Calculated properties

Al1 B1 Cr2 in P6_3/mmc, No. 194, -1.6% axial strain in the [11-20] direction by HLE17 → mean density of states in a window of roughly ±0.2 eV centred on E_F 0.902 states/eV per atom
Hg2 S5 Se1 Zn4 in R3m, No. 160 by GGA-PBEsol → average electron effective mass 0.08 mₑ
Be1 Mg1 Se2 Te4 Zn4 in Cm, No. 8 by r²SCAN → mean separation ⟨d⟩ between beryllium and its 4 closest neighbors 2.400 Å, mean separation ⟨d⟩ between magnesium and its 4 closest neighbors 2.674 Å
Pb6 S1 Se5 in C2/m, No. 12, ε_biax = -0.5% in the (100) plane by GFN1-xTB (tight binding) → lowest zone-center optical phonon frequency (negative if imaginary) -62.21 cm⁻¹
Ac1 Al1 F6 in R-3m, No. 166, at 8 gigapascals by r²SCAN → volume 12 Å³/atom
LaRh2Si2N in I4/mmm by r2SCAN+D3(BJ) → enthalpy of formation -1.3 eV atom⁻¹
Cd1 Pt1 W1 in P4/nmm, No. 129, ε_biax = -3% in the (001) plane by MACE-MPA-0 (machine-learned potential) → volume 17 Å³/atom
As6 Ba1 Mg8 in R-3, No. 148 by GGA-PBEsol → incompressibility 50 GPa
ZnCd3SSe2Te in Cm by r²SCAN → volume 28 Å³/atom
SrYAgS2Se in Cmcm by r2SCAN+rVV10+SOC → volume 24 Å³/atom
ordered Hf0.5Zr0.5Si in Amm2, No. 38, in the unit cell of HfZrGa2 by r²SCAN → average nearest-neighbor distance ⟨d_NN⟩ 2.644 Å, average Si-site bond length (9 nearest neighbors) 2.779 Å
ordered HgS0.5Te0.5 in P3m1, No. 156 by r²SCAN (remark: without LO-TO splitting) → highest optical phonon frequency at Γ 260 cm⁻¹
C1 In2 O1 in R-3m, No. 166 by r2SCAN+rVV10 → mean density of states in a window of roughly ±0.2 eV centred on E_F 0.100 states/eV per atom
anti-CdI2-type Ta2C by GGA-PBEsol → enthalpy of formation -0.7 eV atom⁻¹; vs experimental value: formation enthalpy -210 kJ/mol (298.15 K)
Bi1 Lu2 O6 Sb1 in R3, No. 146, ε_biax = +0.5% in the (0001) plane by r²SCAN (remark: doubtful) → lowest zone-center optical phonon frequency (negative if imaginary) 22.78 cm⁻¹, mean clamped-ion dielectric constant 3.987, orientationally averaged refractive index in the long-wavelength limit 1.997, optical anisotropy Δn (n_e − n_o) -0.056
Cd1 Mg1 N2 Sr1 in I4mm, No. 107 by HSE12s → volume 17 Å³/atom
Mg2 O1 S1 in Cm, No. 8 by SevenNet-l3i5 (machine-learned potential) → lowest zone-center optical phonon frequency (negative if imaginary) 80.15 cm⁻¹
ordered Ga0.75Al0.25As in Cm, No. 8 by MACE-MPA-0 (machine-learned potential) → volume 24 Å³/atom
Cr1 Pt4 V1 in Pmmm, No. 47, -1.5% axial strain in the [010] direction by SevenNet-l3i5 (machine-learned potential) → lowest zone-center optical phonon frequency (negative if imaginary) 55.84 cm⁻¹
Al1 Ga2 P3 in C222_1, No. 20 by r²SCAN → volume 20 Å³/atom
C6 Mo1 Si4 Ta1 in P3m1, No. 156 by LAK → calculated band-gap energy 0.0 eV
Mg2 N2 Sr1 in P-3m1, No. 164, under uniaxial strain of +1.5% in the [1-100] direction, other dimensions fixed by r²SCAN → strain energy per atom 1.889 meV/atom, stress along the uniaxial loading direction (positive for tension) 2.959 GPa
Ag1 Au2 Mn1 S4 in I-42m, No. 121 by PBEsol+DMFT → largest lasting magnetic moment of any d shell in the paramagnetic regime 2.236 μ_B, maximum equal-time d-shell moment 2.813 μ_B
Al8 Cu1 Ti1 W2 in P312, No. 149 by HSE (remark: doubtful: it includes the strain energy of another functional's geometry) → enthalpy of formation -0.1 eV atom⁻¹
ordered Mg0.8Zn0.2S0.6Se0.4 in R3m, No. 160, ε_biax = -0.5% in the (0001) plane by optPBE-vdW → volume 24 Å³/atom
Cs2N3I in P4/mbm by r2SCAN+D3(BJ) (remark: doubtful) → hole eff. mass (directional harmonic avg.) 4.424 mₑ
S2 Se2 Sn1 Zr1 in Pm, No. 6 by LDA (remark: doubtful: it includes the strain energy of another functional's geometry) → enthalpy of formation -0.9 eV atom⁻¹
Mg1 Pb7 S1 Se7 in P3m1, No. 156 by PET-MAD-S 1.6 (machine-learned potential) → elastic constant C11 43.41 GPa, elastic constant C12 52.71 GPa, elastic constant C13 11.47 GPa, elastic constant C33 93.74 GPa, elastic constant C44 11.46 GPa
ordered In0.2Al0.8As0.2P0.2Sb0.6 in Cm, No. 8 by GGA-PBEsol (remark: doubtful) → mean clamped-ion dielectric constant 12.07, orientationally averaged refractive index in the long-wavelength limit 3.474
rutile PbO2, under uniaxial strain of +1.5% in the [100] direction, other dimensions fixed by LDA (remark: without LO-TO splitting) → highest optical phonon frequency at Γ 650 cm⁻¹; vs experimental value: unstrained PbO2 (P42/mnm): highest zone-centre phonon 653 cm⁻¹ (Raman)
chalcopyrite AgAlS2 in I-42d, +1% uniaxial strain along [001] by r²SCAN → static dielectric constant κ 8
TaRhAl in Imma, on the lattice of TaCuAl by HSE → lowest zone-center optical phonon frequency (negative if imaginary) -69.48 cm⁻¹